With PBE0@PBE, we obtain for a (11-20)-oriented rhombohedral ordered Mg0.5Zn0.5O surface (space group R3m) (film thickness 4.9 Å) an E_vac − E_VBM of 7.3 eV.

Calculations on a sheet of GeS with HSE06@PBE yield an E_vac − E_VBM of 5.4 eV.

With LAK, we obtain for a 2D slab of Pb2SO an E_vac − E_VBM of 4.3 eV.

Calculations on a (001)-oriented surface of cerussite (PbCO3) (space group Pnma) (film thickness 4.3 Å) with HSE06@PBE yield an E_vac − E_VBM of 7.0 eV.

With rev-vdW-DF2, we obtain for a sheet of MgCl2 (space group Pmma) (2 layers) an E_vac − E_VBM of 7.7 eV.

With DFT-HSE06, we obtain for a (010)-oriented orthorhombic ordered Sc0.5Ga0.5N surface (space group Pmmn) (film thickness 9.0 Å) an E_vac − E_VBM of 4.8 eV.

Calculations on a (100)-oriented monoclinic ordered In0.4Ga0.6As surface (space group C2) (film thickness 13.8 Å) with DFT-PBE yield an E_vac − E_VBM of 4.7 eV.

With DFT-PBEsol, we obtain for the (110) surface of AlSb (space group F-43m) (19.8 Å film) an E_vac − E_VBM of 4.9 eV. Experimentally, it has an ionisation energy of 5.22 eV ((110) face).